Simulation summary

compound	symmetry	case	theory	atomic volume [Å3/atom]	experiment
Hf₅Pt₃	P4̄m2, no. 115	-	HSE06	18.7	-
In₃Al₂P₄Sb	R3m, no. 160	(0001)-plane biaxial strain: +4.5%	r2SCAN+rVV10	26.6	-
HfPtSi	F-43m	-	LDA	18.0	HfPtSi (Pnma): volume = 15.91 Å³/atom (diffraction)
TiNbRu₄Rh₂Al₄	C2/m, no. 12	-	HISS	13.6	-
PtIrSi	F4̄3m, no. 216	-	PET-OMAD-S (machine-learned potential)	14.7	-
Al₅P₂As₃	I4̄m2, no. 119	(110)-plane biaxial strain: -2%	LDA	20.9	-
Mg₆SeTe₅	R3, no. 146	(101̄0)-plane biaxial strain: +3%	r2SCAN	33.5	-
TiRu₂PtAl₂	Cmmm, no. 65	-	PET-OMat-S (machine-learned potential)	14.2	-